Hg₂SO₄ (mercurous sulfate) (No. 13)
functional: PBEsol
formation energy from the elements: -1.00 eV/atom
measured: formation enthalpy -743.1 kJ/mol (monoclinic, 298 K)

LiMgPO4 (Pnma)
functional: PBE0
formation energy from the elements: -2.67 eV/atom

orthorhombic zinc monoantimonide
functional: r2SCAN+D4
formation energy from the elements: -0.06 eV/atom
measured: formation enthalpy -4.552 kcal/mol (298 K)

fluorite-type praseodymium dihydride
functional: HSE06+D3
formation energy from the elements: -0.76 eV/atom
measured: formation enthalpy -200 kJ/mol (single crystal, 298 K)

B20 PtAl (P213)
functional: rVV10
formation energy from the elements: -0.98 eV/atom
measured: formation enthalpy -199.9 kJ/mol (quoted from the de Boer and Pretorius compilations)

Ru₃Sn₇ intermetallic (No. 229)
functional: RPBE
formation energy from the elements: -0.14 eV/atom

orthorhombic ruthenium sesquisilicide
functional: optB88-vdW
formation energy from the elements: -0.51 eV/atom

PbVO₃Cl (No. 62)
functional: r2SCAN+rVV10, corrected for spin-orbit coupling
formation energy from the elements: -2.08 eV/atom